Computed values

1. ordered Cs$_2$Rb$_2$Zn$_{0.5}$Hg$_{0.5}$Bi$_2$ (C2/m), at 1.5 GPa: DFT (PBEsol) (remark: doubtful) reciprocal of the direction-averaged inverse hole effective mass 0.931 m_0
2. zinc selenide ZnSe (P6$_3$/mmc): DFT (PBEsol) DOS within ~0.2 eV of E$_F$ 0.162 states/eV per atom, average v$_F$ 3.549 10⁵ m/s, energy relative to the P63mc (form 1) phase 271.5 meV atom⁻¹
3. TlNbOBr$_4$ (C2): rev-vdW-DF2 volume per atom 27.2 Å3/atom
4. cesium lithium rhodium fluoride Cs$_2$LiRhF$_6$ (P$\bar{3}$m1): PBE0-1/3 calculated minimum direct band gap 6.772 eV
5. BaAg$_2$GeS$_3$Se (P2$_1$), -3% biaxial strain in the (100) plane: HSE12 calculated E$_{gap}$ 1.93 eV
6. intermetallic MgCrRh$_2$ (P4/mmm): PET-OMat-S (machine-learned potential) wavenumber of the lowest-lying optical phonon at the Brillouin zone centre (negative if imaginary) 131.6 cm⁻¹
7. intermetallic TaCu$_3$Al (Cmcm): HSE06 hybrid DFT formation energy per atom -0.02 eV atom⁻¹
8. C$_5$BCl$_2$MnO$_5$ (Fdd2), at 1 GPa: HSE06+D3 distance from oxygen to the furthest atom in its first coordination sphere 1.142 Å, volume strain ε$_V$ -8.617 %
9. intermetallic Ti$_2$Mo$_5$Co (Pmmm), +2% uniaxial strain along [100]: HSE06 hybrid DFT net spin moment 0.16 μB per atom
10. lead cadmium sulfide Pb$_3$Cd$_2$S$_5$ (I4/mmm): DFT-LDA volume per atom 22.6 Å3/atom
11. W$_2$ZrS$_5$Te (P3m1): HSE06+D3(BJ) DOS within ~0.2 eV of E$_F$ 0.168 states/eV per atom
12. lanthanum rhodium silicide LaRhSi$_2$ (Cmcm): DFT (PBEsol) DOS within ~0.2 eV of E$_F$ 0.543 states/eV per atom
13. ordered AlAs$_{0.875}$Sb$_{0.125}$ (R3): DFT (PBEsol) elastic stiffness c33 128.9 GPa, elastic stiffness c44 39.54 GPa, optical transition energy (median) 3.249 eV, Poisson's ratio (Voigt–Reuss–Hill average) 0.255, hardness (Vickers, empirical estimate) 6.096 GPa, longitudinal sound velocity v$_l$ (polycrystalline) 5.441 km s⁻¹
14. PdAu5Ag4 (Cmmm): vdW-DF3-opt2 formation energy per atom -0.07 eV atom⁻¹
15. cobalt aluminum silicide Co$_2$AlSi$_2$ (P$\bar{3}$m1): AM05 DOS within ~0.2 eV of E$_F$ 0.293 states/eV per atom
16. Zn$_4$Be$_3$Se$_3$Te$_4$ (R3m): PET-MAD-S 1.6 (machine-learned potential) (remark: without LO-TO splitting) highest phonon wavenumber at q = 0 (without LO–TO splitting) 523 cm⁻¹
17. MgHfSi$_2$O$_7$ (C2): SevenNet-0 (machine-learned potential) volume per atom 11.8 Å3/atom
18. BiOF (P3m1): RPA@r2SCAN formation energy per atom -1.56 eV atom⁻¹
19. AgPbTeF (P4/nmm): HSE06 hybrid DFT calculated E$_{gap}$ 1.44 eV
20. scandium zirconium niobium carbide ScZr$_2$NbC$_4$ (P$\bar{1}$): r2SCAN meta-GGA calculated E$_{gap}$ 0.00 eV
21. intermetallic Ru$_4$Pt (Immm): DFT (PBEsol) DOS within ~0.2 eV of E$_F$ 0.854 states/eV per atom
22. barium yttrium iron oxide BaY$_2$FeO$_6$ (R$\bar{3}$): r2SCAN meta-GGA (remark: doubtful) maximum local spin moment 3.529 μ_B
23. ordered ZnS$_{0.5}$Se$_{0.25}$Te$_{0.25}$ (P3m1): DFT-LDA formation energy per atom -0.67 eV atom⁻¹
24. Bi$_2$Si$_3$Se$_9$ (P6$_3$/m): rev-vdW-DF2 volume per atom 30.6 Å3/atom
25. AlBrI2 (P-1), at 4 GPa: PBE0 calculated minimum direct band gap 4.360 eV
26. HgCd4SSe4 (R3m): PET-MAD-S 1.6 (machine-learned potential) volume per atom 28.3 Å3/atom
27. HfZrZnCuSn$_4$ (Pmm2): r2SCAN meta-GGA volume per atom 20.2 Å3/atom
28. cubic PbZrO$_3$: AFQMC volume per atom 14.2 Å3/atom [lab value: PbZrO3 (Pbam): volume = 14.25 Å³/atom (300 K, diffraction)]
29. CsRbCa2Sb2 (P4mm): r2SCAN+D3(BJ) (remark: doubtful) reciprocal of the direction-averaged inverse hole effective mass 2.693 m_0
30. cobalt telluride CoTe (P4/nmm): DFT-LDA DOS within ~0.2 eV of E$_F$ 1.081 states/eV per atom, average v$_F$ 2.699 10⁵ m/s
31. Mo$_4$GeC$_2$P (P$\bar{6}$m2): rVV10 volume per atom 13.4 Å3/atom
32. Zr6SiGe5 (C2): GAM volume per atom 18.1 Å3/atom